Pt3CuAl4 (R3) was studied in EAM (force field) (remark: without LO-TO splitting), where its top zone-centre optical mode equals 313 cm-1. Al6Se7 (P21/m) was studied in PET-OMat-S (machine-learned potential) (remark: without LO-TO splitting), where its top zone-centre optical mode equals 413 cm-1. B2 RuAl (Pm-3m) (+1.2% uniaxial strain along [110]) was studied in PET-MAD-S 1.6 (machine-learned potential) (remark: without LO-TO splitting), where its top zone-centre optical mode equals 327 cm-1. Within PET-OMAD-S (machine-learned potential), BaSe3 (P-421m) (+1.5% biaxial strain in the (001) plane) (remark: without LO-TO splitting) is found to have a top zone-centre optical mode of 240 cm-1. Cd2Hg5Se7 (R3m) was studied in PET-MAD-S 1.6 (machine-learned potential) (remark: without LO-TO splitting), where its top zone-centre optical mode equals 186 cm-1. Within DFT (PBEsol), lithium bismuthate (LiBiO3) (R-3) (remark: without LO-TO splitting) is found to have a top zone-centre optical mode of 540 cm-1. HfTaN2 (P-6m2) was studied in DFT (PBE) (remark: without LO-TO splitting), where its top zone-centre optical mode equals 583 cm-1. Fe4Co3Ni (I4/mmm) was studied in EAM (force field) (remark: without LO-TO splitting), where its top zone-centre optical mode equals 298 cm-1. potassium niobate (KNbO3) (Pm-3m) (+1% (001) biaxial strain) was studied in DFT (PBEsol) (remark: without LO-TO splitting), where its top zone-centre optical mode equals 487 cm-1. When unstrained KNbO3 (cubic, Pm-3m) is measured, the highest zone-centre phonon is 826 cm⁻¹ (710 K, LO3 mode, IR reflectance). Within DFT (PBE), tetragonal rutile tin dioxide (remark: without LO-TO splitting) is found to have a top zone-centre optical mode of 682 cm-1. Measurements on it find a highest zone-centre phonon of 779.2 cm⁻¹ (rutile, powder, Raman). Within PBE+D3(BJ), P-gold(I) bromide (remark: without LO-TO splitting) is found to have a top zone-centre optical mode of 240 cm-1. Within SevenNet-l3i5 (machine-learned potential), ZrGeSiO6 (P2) (remark: without LO-TO splitting) is found to have a top zone-centre optical mode of 1054 cm-1.